Crystal, Space group, Case, observed, Method, Average volume per atom [Å³/atom]
CAl₄Cl₆O, "R3m, rhombohedral", pressure: 1 GPa, -, PET-MAD-S 1.6+D3(BJ) (machine-learned potential), 24.3
ordered PbS₀.₅Se₀.₅, "R-3m, rhombohedral", -, -, PET-OMat-S (machine-learned potential), 28.5
calcium hexafluorotitanate, "Fm-3m, cubic", -, CaTiF6 (R-3m): volume 16.99 Å³/atom (diffraction), HSE, 17.6
delta-Ni₂Al₃, -, -, -, HSE, 13.5